DFT results

When TiSnZrSe6 in Cm is calculated with LDA, the theoretical electronic band gap is 0.0 eV.

When ordered In0.5Ga0.5S0.25Se0.75 in P3m1 (+1% (0001) biaxial strain) is calculated with SCAN, the theoretical electronic band gap is 0.8 eV.

When Ba2BiNbO6 (barium bismuth niobium oxide) in Amm2 (pressure: 5 GPa) is calculated with RPBE, the theoretical electronic band gap is 0.0 eV. Experiment gives Ba2BiNbO6 (double perovskite, R-3) a band gap of 2.8 eV (film, 300 K, UV-vis-NIR absorption).

When monoclinic NaOH is calculated with r²SCAN, the theoretical electronic band gap is 3.8 eV.